Q: What does HSE give for tetragonal Cs2CuF6 in I4/mmm?
A: The calculated minimum direct band gap is 2.27 eV and the mass density is 3.95 g/cc.

Task: estimate the HSE result for orthorhombic Mg3CdS4 in Cmmm.
Answer: calculated minimum direct band gap 2.74 eV

Task: estimate the r²SCAN result for rhombohedral Li4NCl in R-3m.
Answer: calculated minimum direct band gap 2.50 eV

Q: What does r2SCAN+rVV10 give for rhombohedral RbYMg2Se4 in R-3m?
A: The calculated minimum direct band gap is 2.90 eV.

Task: estimate the HSE result for Ruddlesden–Popper NaSmTiO4 in P4/nmm (remark: 4f levels left out).
Answer: calculated minimum direct band gap 4.31 eV

Task: estimate the HSE result for cubic Tl3TaTe4 in I-43m.
Answer: calculated minimum direct band gap 2.00 eV

Q: What does HSE give for trigonal La6Si3Te14 in P3?
A: The calculated minimum direct band gap is 1.50 eV.

Task: estimate the GGA-PBE result for Sr2GaTaO6 in Fm-3m.
Answer: calculated minimum direct band gap 3.99 eV

Task: estimate the GGA-PBE result for SiO2 in I222.
Answer: calculated minimum direct band gap 5.05 eV
Experimentally, SiO2 (P42/mnm) has an optical gap of 8.75 eV (single crystal, 290 K, optical absorption threshold).

Q: What does r²SCAN give for monoclinic Cu(BF4)F2 in C2/m?
A: The calculated minimum direct band gap is 1.31 eV.

Q: What does r²SCAN give for YNbN2 in P63/mmc?
A: The calculated minimum direct band gap is 0.43 eV.

Q: What does HSE give for orthorhombic Ag4AuSbTe4 in Cmc2_1?
A: The calculated minimum direct band gap is 0.48 eV.